| Crystal | Symmetry | Case | Method | Remark | Result | measured |
|---|---|---|---|---|---|---|
| PbZnS2 | R-3m | - | rev-vdW-DF2 | - | volume 25 Å³ per atom | - |
| In3Ga5Se6S2 | P3m1 | +2% biaxial strain in the (0001) plane | HSE06@PBE | - | calculated smallest direct gap 1.053 eV | - |
| Zn4SnSeTe4 | P4mm | - | DFT-LDA | doubtful | density of states within about 0.2 eV of the Fermi level 0.416 states/eV per atom | - |
| InAlP2 | P-4m2 | (001) biaxial strain, ε = +2% | rVV10 | - | calculated band gap 1.3 eV | In0.5Al0.5P (zincblende random alloy, F-43m): smallest direct gap = 2.6 eV (film, low-temperature optical absorption) |
| Ga4C | R-3m | - | DFT (PBEsol) | - | density of states within about 0.4 eV of the Fermi level 0.253 states/eV per atom | - |
| Sn3SiO8 | Pmmm | Pmmm configuration, 0% heteroatomic pairs | rigid-ion Morse (force field) | - | energy relative to the Immm order 20.18 meV/atom | - |
| MgPbF4 | Pmn2_1 | - | GLLB-SC | doubtful | hole mass (harmonic mean over directions) 2.181 m_e | - |
| Ca2CuFeO4 | P4/mmm | - | PBE+rVV10L | - | net moment 0.4 μB per atom | - |
| Co4HfZrSi4 | C2/m | under uniaxial strain of -0.75% in the [001] direction | DFT (PBE) | - | density of states within about 0.2 eV of the Fermi level 0.514 states/eV per atom; energy relative to the unstrained cell 0.539 meV/atom; uniaxial stress, positive in tension -1.778 GPa | - |
| MgZn3O4 | P3m1 | (10-10) biaxial strain, ε = -2.25% | DFT (PBEsol) | - | calculated band gap 1.0 eV | MgZn3O4 (alloy, P63mc): band gap = 3.83 eV (film, optical absorption) |
| Mn2FeCo | Pmm2 | - | PET-OMat-S (machine-learned potential) | - | bulk modulus 180 GPa | - |
| Y2AlSi2 | Immm | +4.5% strain along the [010] axis, no transverse cell relaxation | DFT (PBEsol) | - | density of states within about 0.2 eV of the Fermi level 0.495 states/eV per atom; energy relative to the unstrained cell 13.56 meV/atom; uniaxial stress, positive in tension 5.163 GPa | - |
| LaTiTaO6 | Pna2_1 | -2.25% equibiaxial strain in (001), other strain components zero | DFT (PBE) | - | hole mass (harmonic mean over directions) 1.762 m_e; energy relative to the unstrained cell 17.01 meV/atom; mean in-plane stress, positive in tension -9.539 GPa | - |
| CaPbTi2O6 | I-42m | - | DFT (PBE) | - | volume 12 Å³ per atom | - |
| BaZrAu4Al4 | P4mm | P = 4 GPa | DFT (PBE) | - | change in volume -4.179 % | - |
| Fe3Co6GeSi2 | P-3m1 | - | AM05 | - | net moment 1.3 μB per atom | - |
| Ge2Bi3SbTe8 | - | 2D slab, biaxial in-plane strain ε = -3% | DFT (PBEsol) | - | mean distance to the nearest neighbour 2.952 Å; height between the outermost atoms 11.24 Å; shortest distance from Bi to its first shell of neighbours 2.998 Å; longest distance from Bi to its first shell of neighbours 3.231 Å | - |
| matlockite PbFCl | - | - | GLLB-SC | - | calculated smallest direct gap 5.968 eV | optical gap = 4.59 eV (single crystal, transmission edge) |
| HfZr2NbO8 | Pmm2 | -3% uniaxial strain along [100] | DFT (PBEsol) | doubtful | density of states within about 0.4 eV of the Fermi level 0.262 states/eV per atom | - |
| Cd7ZnSe8 | P3m1 | under +2.4% shear between [11-20] and [0001] | DFT (PBEsol) | - | hole mass (harmonic mean over directions) 0.171 m_e; energy relative to the unstrained cell 0.663 meV/atom; shear stress 0.319 GPa | - |
| Nb6PtPd | P4/mmm | in the W6PtPd lattice | DFT (PBEsol) | - | calculated band gap 0.0 eV | - |
| AgBSi | P63/mmc | - | MACE-MPA-0 (machine-learned potential) | doubtful: it relaxed to a cell whose proportions differ from the given one's by over 8% | volume 14 Å³ per atom | - |
| GeSe | F-43m | - | rev-vdW-DF2 | - | density 4.014 g/cm³; mean distance to the nearest neighbour 2.731 Å; lattice constant a 6.307 Å; shortest distance from Ge to another atom 2.731 Å | GeSe (Pnma): density = 5.6 g/cm³ |
| WAsI | Pm | (001) biaxial strain, ε = -1.5% | r2SCAN+D3(BJ) | - | density of states within about 0.4 eV of the Fermi level 0.459 states/eV per atom; energy relative to the unstrained cell 6.185 meV/atom; mean in-plane stress, positive in tension -2.891 GPa | - |